Q: What does GGA-PBEsol give for Al2Ga4As5Sb (#6) (remark: doubtful: the gap is so narrow that the bands may be inverted)?
A: The hole mass (harmonic mean over directions) is 0.093 m_e.

Task: estimate the SevenNet-0+D3(BJ) (machine-learned potential) result for In2GaAlSe6 (P-6m2).
Answer: bulk modulus 62 GPa

Q: What does r²SCAN give for AlNb (#166)?
A: The density of states within about 0.2 eV of the Fermi level is 0.668 states/eV per atom and the mean Fermi velocity is 4.989 10⁵ m/s.

Q: What does r2SCAN+rVV10 give for SnGeSeTe (#6)?
A: The volume is 27.9 Å³/atom.

Q: What does r²SCAN give for Al3Pt2 (#164) (under an applied pressure of 10 GPa)?
A: The density of states within about 0.2 eV of the Fermi level is 0.157 states/eV per atom and the melting point is 1880 K.
Measurements on Al3Pt2 (P-3m1) at ambient pressure find a melting point of 1527 °C.

Task: estimate the LDA (VWN) result for B20 NiSi (#198).
Answer: density of states within about 0.2 eV of the Fermi level 0.346 states/eV per atom

Task: estimate the SevenNet-0 (machine-learned potential) result for Hf3SnO8 (#156).
Answer: volume 30.3 Å³/atom

Task: estimate the GGA-PBEsol result for MgS (#186).
Answer: lowest optical phonon at the zone centre (negative if imaginary) 60.04 cm⁻¹, mean electronic relative permittivity 4.143, long-wavelength refractive index (mean over directions) 2.035 and birefringence (extraordinary less ordinary index) 0.013
Experimentally, MgS (Fm-3m) has a refractive index of 2.268 (at 589 nm, 298 K). Experimentally, MgS (rock-salt, Fm-3m) has an electronic permittivity of 5.11.

Task: estimate the GGA-PBEsol result for MgZnO2 (P4/mmm).
Answer: density of states within about 0.2 eV of the Fermi level 0.045 states/eV per atom

Q: What does r²SCAN give for Cu2Mg (#227)?
A: The volume is 14.0 Å³/atom.
As measured, it has a volume of 14.42 Å³/atom (diffraction).

Q: What does GGA-PBE give for hcp Li (#194) (shear strain of +3.6% between the [11-20] and [1-100] directions) (remark: doubtful; without LO-TO splitting)?
A: The highest zone-center phonon is 320 cm-1.

Task: estimate the GGA-PBE result for GaInPAs (#8) (under biaxial strain of +1.5% in the (001) plane).
Answer: volume 25.5 Å³/atom

Task: estimate the PET-OMat-S (machine-learned potential) result for NiMoV2Si2 (#160).
Answer: formation energy -0.11 eV/atom

Q: What does WC give for Al3Co2Ni (#164)?
A: The magnetic moment is 0.16 μB/atom.

Q: What does LDA give for wurtzite CdS (P63mc) (+3% biaxial strain in the (0001) plane)?
A: The energy relative to the unstrained cell is 13.70 meV/atom and the mean in-plane stress, positive in tension is 3.033 GPa.

Q: What does GGA-PBEsol give for AlScLa2O6 (#87) (-1% [100] uniaxial strain)?
A: The hole mass (harmonic mean over directions) is 0.946 m_e, the energy relative to the unstrained cell is 0.990 meV/atom and the uniaxial stress, positive in tension is -2.488 GPa.

Q: What does GGA-PBEsol give for tetragonal rutile VO2?
A: The volume is 9.6 Å³/atom.
In experiments on it, the volume is 9.77 Å³/atom (diffraction).

Task: estimate the r²SCAN result for monoclinic HfO2 (under biaxial strain of -1.2% in the (001) plane).
Answer: lattice constant a 5.032 Å, lattice constant b 5.097 Å, lattice constant c 5.326 Å, density 10.36 g/cm³, mean distance to the nearest neighbour 2.047 Å and shortest distance from Hf to its first shell of neighbours 2.013 Å
When HfO2 (P21/c) is measured, a = 5.116, b = 5.172, c = 5.295 Å (on the paper's own axes). When unstrained HfO2 (monoclinic, P21/c) is measured, the density is 10050 kg/m³.

Q: What does SevenNet-0+D3(BJ) (machine-learned potential) give for Ga4Se3S (P3m1) (remark: without LO-TO splitting)?
A: The highest zone-center phonon is 295 cm-1.
In experiments on Ga4Se3S (alloy, P-6m2), the highest zone-centre phonon is 324.9 cm⁻¹ (300 K, Raman scattering).

Task: estimate the PBE+D3 result for CdGeAs2 (P3m1) (at 2 GPa).
Answer: theoretical band gap 0.00 eV
When CdGeAs2 (I-42d) at ambient pressure is measured, the band gap is 0.57 eV.

Task: estimate the GGA-PBE result for SnGaScMgN4 (#6) (under biaxial strain of +2.4% in the (100) plane).
Answer: volume 14.1 Å³/atom

Q: What does HSE06@PBE give for SnZrBa2O6 (#225) (shear strain of +2.4% between the [001] and [110] directions)?
A: The theoretical smallest direct gap is 6.064 eV.
Experiment gives unstrained BaZr0.5Sn0.5O3 (alloy, Pm-3m) a band gap of 4.2 eV (UV-vis diffuse reflectance at room temperature).

Q: What does GGA-PBEsol give for PtTl4 (Im-3m)?
A: The volume is 28.1 Å³/atom.

Task: estimate the PET-OMAD-S (machine-learned potential) result for Zn4Se3Te (#8) (+1% [010] uniaxial strain).
Answer: volume 23.8 Å³/atom

Q: What does r²SCAN give for Sc2TiLaO6 (#164)?
A: The density of states within about 0.2 eV of the Fermi level is 0.408 states/eV per atom, the spin polarisation near the Fermi level is 99.34 % and the largest spin moment on one atom is 0.956 μB.

Task: estimate the r²SCAN result for HfTiSi2 (Cmmm) (at 10 GPa).
Answer: density of states within about 0.2 eV of the Fermi level 0.420 states/eV per atom

Q: What does LDA give for a 2D form of HgSnTeSe (in-plane uniaxial ε = -0.75%, ⊥ shortest lattice translation) (remark: doubtful)?
A: The work function is 4.94 eV.

Q: What does GGA-PBEsol give for In3Ni2 (#164)?
A: The lattice constant a is 4.343 Å, the lattice constant c is 5.277 Å, the density is 8.895 g/cm³, the mean distance to the nearest neighbour is 2.614 Å, the shortest distance from In to its first shell of neighbours is 2.613 Å and the longest distance from In to its first shell of neighbours is 3.127 Å.
As measured, In3Ni2 (P-3m1) has a = 4.39, c = 5.3 Å (δ', D5_13).

Q: What does GGA-PBE give for ZrCu (Pm-3m)?
A: The bulk modulus is 118 GPa.
When ZrCu (amorphous) is measured, the bulk modulus is 121.5 GPa (ultrasonic velocity).

Task: estimate the GGA-PBEsol result for NiCoRuSi6 (#156) (+3% (0001) biaxial strain, out-of-plane dimension fixed).
Answer: density of states within about 0.2 eV of the Fermi level 0.390 states/eV per atom and mean in-plane stress, positive in tension 9.716 GPa

Q: What does PBE0 give for InScCdO4 (#160) (-1.5% [0001] uniaxial strain)?
A: The theoretical smallest direct gap is 3.341 eV.

Q: What does SCAN give for Sc4YLa3O12 (#229)?
A: The electron effective mass is 0.63 m_e.